compound; space group; experiment; theory; result
LaV2Al20; Fd-3m; Debye temperature 525 K (CeCr2Al20-type cubic, ceramic, calorimetric, heat capacity); MS2; "vL 7.30 km s⁻¹; transverse sound velocity 4.33 km s⁻¹; characteristic Debye temperature Θ 560 K"
RbOs2O6; Fd-3m; Debye temperature 230 K (beta-pyrochlore, powder, 1 K, calorimetric, specific heat); DFT-LDA; "vL 6.00 km s⁻¹; transverse sound velocity 3.46 km s⁻¹; characteristic Debye temperature Θ 474 K"
B2 caesium iodide; -; longitudinal speed of sound 2.212 km/s (CsCl structure, polycrystal, derived from elastic constants and density, VRH average), transverse speed of sound 1.276 km/s (CsCl type, 286 K, Hill average from single-crystal constants, ultrasonic pulse), Debye temperature 102 K (from measurements near half the Debye temperature); vdW-DF2; "vL 2.28 km s⁻¹; transverse sound velocity 1.29 km s⁻¹; characteristic Debye temperature Θ 114 K"
PdPb2; I4/mcm; Debye temperature 152 K (calorimetric, low-temperature specific heat); r2SCAN meta-GGA; "vL 2.86 km s⁻¹; transverse sound velocity 1.25 km s⁻¹; characteristic Debye temperature Θ 145 K"
LaAu2Ge2; I4/mmm; -; r²SCAN+D3; "vL 3.81 km s⁻¹; transverse sound velocity 1.92 km s⁻¹; characteristic Debye temperature Θ 233 K"
orthorhombic ZnSb; Pbca; longitudinal speed of sound 3.91 km/s (at room temperature, from ultrasonic elastic constants); r2SCAN meta-GGA; vL 4.03 km s⁻¹
α-elemental chromium; -; longitudinal speed of sound 6.65 km/s (isotropic), transverse speed of sound 4.005 km/s (polycrystal, 293 K), Debye temperature 610 K; r²SCAN+D4; "vL 6.43 km s⁻¹; transverse sound velocity 4.31 km s⁻¹; characteristic Debye temperature Θ 598 K"
Tl-2212 (TBCCO-2212); -; Debye temperature 250 K (calorimetric, low-temperature limit, approximate); r²SCAN+rVV10; "vL 4.75 km s⁻¹; transverse sound velocity 2.64 km s⁻¹; characteristic Debye temperature Θ 357 K"
zinc-blende cadmium monosulfide; F-43m; "CdS (P63mc): longitudinal speed of sound 4.5 km/s (single crystal, 300 K, piezoelectrically active mode), Debye temperature 219 K; CdS (wurtzite, P63mc): transverse speed of sound 1.84 km/s"; revPBE+D3; "vL 4.00 km s⁻¹; transverse sound velocity 1.70 km s⁻¹; characteristic Debye temperature Θ 193 K"
elemental barium-I; -; longitudinal speed of sound 2080 m/s (295 K), transverse speed of sound 1160 m/s (W type (bcc)), Debye temperature 110.15 K; BEEF-vdW; "vL 2.12 km s⁻¹; transverse sound velocity 1.25 km s⁻¹; characteristic Debye temperature Θ 99.2 K"
rock-salt columbium carbide; -; Debye temperature 761 K (NaCl type, calorimetric); AM05; "vL 8.81 km s⁻¹; transverse sound velocity 5.25 km s⁻¹; characteristic Debye temperature Θ 774 K"
LuCoC2; Amm2; Debye temperature 444 K (orthorhombic CeNiC2-type, calorimetric, low temperature specific heat); RPBE; "vL 5.63 km s⁻¹; transverse sound velocity 3.21 km s⁻¹; characteristic Debye temperature Θ 462 K"